First-principles data

Compound, Symmetry, Case, Theory, Remark, Result, experimental value
ZrZnGa2, P4/mmm, at 1.5 GPa, MS-PBEl, -, theoretical band-gap energy 0.0 eV, -
Rb2PdCl2FBr, Amm2, -, PET-MAD-S 1.6+D3(BJ) (machine-learned potential), -, compression modulus 16 GPa, -
Zr2IClBr4, Pm, -, vdW-DF-cx, -, average volume per atom 30 Å³ per atom, -
TaNb2N3, P4/mmm, -, r²SCAN+SOC, -, density of states within about 0.4 eV of the Fermi energy 0.647 states/eV per atom, -
Ni2Cu2Al, I4/mmm, +2% biaxial strain in the (001) plane, PET-OMat-S (machine-learned potential), -, average volume per atom 12 Å³ per atom, -
Zr2VB4, Immm, on the lattice of Ta2VB4, PBEsol, -, density of states within about 0.2 eV of the Fermi energy 0.360 states/eV per atom, -
In5Al2P4As3, R3m, +2.4% biaxial strain in the (0001) plane, HSE06, -, out-of-plane strain ε⊥ for the (0001) orientation -1.263 %, -
Mn2Mo, I4/mmm, -, r²SCAN+rVV10, doubtful, ΔEf 0.1 eV atom⁻¹, -
ordered Ta1.5Nb0.5Re, P4/mmm, -, PBEsol, -, density of states within about 0.2 eV of the Fermi energy 0.409 states/eV per atom; Hill-averaged shear modulus GH 122.7 GPa; E_Hill 318.1 GPa; stiffness matrix element C11 449.7 GPa; stiffness matrix element C12 177.8 GPa; stiffness matrix element C13 169.1 GPa, -
wurtzite H4NF, -, at 3 GPa, mBJ, "doubtful: the run may have ended in a false, metastable or unconverged electronic or spin state", theoretical minimum direct band gap 12.11 eV, -
Be2SnPbP4, I-4, -, r2SCAN, -, ΔEf -0.2 eV atom⁻¹, -
ordered Fe3Sn0.5Ge0.5, P4/mmm, -, vdW-DF-cx+SOC, -, net spin moment 1.7 μB per atom, -
moissanite-6H (SiC), -, -0.5% biaxial strain in the (10-10) plane, r2SCAN, without LO-TO splitting, highest Γ-point phonon frequency 966 cm^-1, "unstrained SiC (3-layer polytype, F-43m): highest zone-centre phonon 795 cm⁻¹ (Raman)"
Sc2NiZn, Fm-3m, -, PET-OMat-S (machine-learned potential), -, compression modulus 86 GPa, -
W3Nb, Pmm2, -, PBEsol, -, lowest zone-centre optic mode frequency (negative when imaginary) 95.35 cm^-1; electron-phonon coupling strength λ 0.620; mean free path of electrons at 300 K 3.748 nm, -
triclinic Mg2V2O7, -, -, HISS, -, theoretical minimum direct band gap 5.040 eV, -
Ba4MnZn3Ge4, I-42m, -, PBEsol, -, compression modulus 32 GPa, -
ordered In0.5Al0.5P, I-42d, -1.5% biaxial strain in the (001) plane, r2SCAN, -, average volume per atom 23 Å³ per atom, -
Ca3Sn2GeTe6, P1, -, optB88-vdW, doubtful, directionally averaged hole effective mass (harmonic mean) 0.135 mₑ, -
RbKCaSnO4, P2/m, +3% biaxial strain in the (001) plane, HISS, -, theoretical minimum direct band gap 4.435 eV, -
AgAu5Zn2, I4/mmm, -, HISS, -, density of states within about 0.2 eV of the Fermi energy 0.251 states/eV per atom, -
Ba2SrCu6Ga3, C2/m, -, HISS, -, "E_mix (ref. BaCu2Ga and SrCu2Ga, both R-3m) 2.345 meV/atom", -
AlNb4, I4/m, -, PET-MAD-S 1.6 (machine-learned potential), -, compression modulus 136 GPa, -
CsAgBr2, R-3m, -, LDA, -, lowest zone-centre optic mode frequency (negative when imaginary) 66.28 cm^-1, -